DFT results

compound, space group, system, lab value, functional, remark, result
SnSi2, I4/mmm, -, -, PBE, -, D(E) averaged from about 0.2 eV below to about 0.2 eV above E_F 0.477 states/eV per atom
TaVSi4, F222, -, -, PBE, -, mean atomic volume 13.9 Å³/atom
MnReGe2, P21, "(001) surface, 9.6 Å film", -, r2SCAN, doubtful: it includes the strain energy of another functional's geometry, E_surf 2.06 J/m²
NbMoReS6, Cm, "sheet, 1 layer", -, r²SCAN+D3(BJ)-ATM, -, m_h* (harmonic average over directions) 3.040 m₀
InGa5Te6, Cm, "two-dimensional (2D) nanosheet, 1 layer", -, rev-vdW-DF2, -, electron affinity 3.83 eV
MgBe2As2(11-20) surface, P-3m1, 7.5 Å film, -, LDA, -, computed VBM–CBM gap 1.01 eV
Y3In2N5, Immm, -, -, MACE-MPA-0 (machine-learned potential), -, arithmetic mean of the Voigt and Reuss shear moduli 92.90 GPa; Young's modulus (Voigt–Reuss–Hill average) 231.9 GPa; Γ-point frequency of the computational cell's topmost phonon branch 507.5 cm-1; polycrystalline Poisson's ratio ν (Hill average) 0.248; longitudinal sound speed in the polycrystalline material 6.444 km/s; transverse sound velocity v_t of the polycrystalline aggregate 3.731 km/s
AuAlSn2, P-3m1, -, -, PBE, -, computed VBM–CBM gap 0.00 eV
HfSnO4(010) surface, P2_1/m, 6.9 Å film, -, PBEsol, -, valence band maximum below the vacuum level 6.96 eV
Cu3Au-type VPt3, -, "B_{i}^{0} defect, 32-atom cell", -, r2SCAN, -, D(E) averaged from about 0.4 eV below to about 0.4 eV above E_F 0.787 states/eV per atom; spin polarization around the Fermi energy 66.99 %; total magnetic moment per cell 12.3 Bohr magnetons; largest atomic spin magnetic moment 1.812 Bohr magnetons
α-quartz silica(0001) surface, P3_221, 7.4 Å film, "bulk SiO2 (P42/mnm): optical gap 8.75 eV (single crystal, 290 K, optical absorption threshold)", HSE06@PBE, -, computed lowest direct bandgap 5.455 eV
pyrochlore bismuth stannate, -, -, -, BLYP, doubtful: it includes the strain energy of another functional's geometry, ΔH_f -1.37 eV/atom
ordered Hf0.25Zr0.5Ti0.25N, P2/m, "S_{N} defect (next to 2 Hf, 1 Ti and 3 Zr), 25% S", -, r²SCAN+SOC, -, D(E) averaged from about 0.4 eV below to about 0.4 eV above E_F 0.339 states/eV per atom
In5Al2P6As, Imm2, -, -, PET-OMat-S (machine-learned potential), -, ΔH_f -0.32 eV/atom
MoRe3S4Te4, R3m, "neutral Mo-on-Te antisite (next to 3 Re), 24-atom cell, from the pure elements", -, PW91, doubtful: it includes the strain energy of another functional's geometry, E_form 3.03 eV
rutile SnO2, P42/mnm, "Bi substituting for Sn, under +3% of biaxial strain in the (001) plane, 1 in 8", -, MACE-MPA-0 (machine-learned potential), -, ΔE_sub 2.31 eV
BaAl4, I4/mmm, -, "a = 4.57, c = 11.25 Å (Al4Ba type)", PBEsol, -, lattice parameter a 4.519 Å; cell length c 11.22 Å
NaCl-type calcium selenide(001) surface, -, 14.9 Å film, -, PBE, -, E_surf 0.37 J/m²
ordered MgSn0.5Ge0.5O3, R3, -, -, TPSS, -, computed largest spacing between adjacent energy levels near the Fermi level 3.078 eV; computed highest occupied to lowest unoccupied eigenvalue gap 3.078 eV
ScTaCo2, P4/mmm, "neutral H interstitial, 32-atom cell", -, PBE, -, maximum atomic displacement in the host lattice 0.077 Å
ordered Mg0.5Hg0.5S(11-20) surface, R3m, 6.2 Å film, -, PET-OMat-S (machine-learned potential), -, E_surf 0.38 J/m²
ordered InSe0.5S0.5(100) surface, Pmn2_1, 6.1 Å film, -, SCAN, -, valence band maximum below the vacuum level 5.58 eV
wurtzite indium arsenide(10-10) surface, -, 11.2 Å film, "InAs (F-43m): surface energy 0.43 J/m² (single crystal, (110) face, indentation)", r²SCAN+rVV10, doubtful: it includes the strain energy of another functional's geometry, E_surf 0.60 J/m²
ordered Zr0.5Ti0.5Te2, -, two-dimensional (2D) nanosheet, -, r²SCAN+SOC, -, vacuum work function 4.92 eV
MgCuPI, Pmm2, -, -, LDA, doubtful, D(E) averaged from about 0.4 eV below to about 0.4 eV above E_F 0.417 states/eV per atom
CoCu, P-6m2, -, -, optB86b-vdW, -, D(E) averaged from about 0.2 eV below to about 0.2 eV above E_F 1.050 states/eV per atom; mean magnitude of the group velocity on the Fermi surface 3.024 10⁵ m/s; spin polarization around the Fermi energy -66.94 %; largest atomic spin magnetic moment 1.519 Bohr magnetons
ordered In0.5Ga0.5Se(110) surface, P4/mmm, 5.8 Å film, -, vdW-DF-C09, doubtful: it includes the strain energy of another functional's geometry, E_surf 0.40 J/m²
B20 chromium monosilicide(001) surface, -, 4.5 Å film, -, PET-OMat-S (machine-learned potential), -, E_surf 1.80 J/m²
WSeTe, Imm2, -, -, r²SCAN+rVV10, -, computed VBM–CBM gap 0.97 eV
ordered Ba0.5Sr0.5TiO3, Pm, "vanadium substituting for titanium (site 2 of 2), 12.5% V", -, PBEsol, -, lattice parameter a 3.939 Å; lattice parameter b 3.930 Å; cell length c 7.889 Å; average distance from the dopant site to its 6 nearest neighbors 1.935 Å; volumetric strain based on volume per atom -0.869 %
ordered ZrS0.5Se1.5, Cm, -, -, PBE0@PBE, -, computed lowest direct bandgap 1.964 eV
3R-copper indium oxide, -, "Sn_{In} defect, 1 in 7", -, MACE-MPA-0 (machine-learned potential), -, ΔE_sub 0.07 eV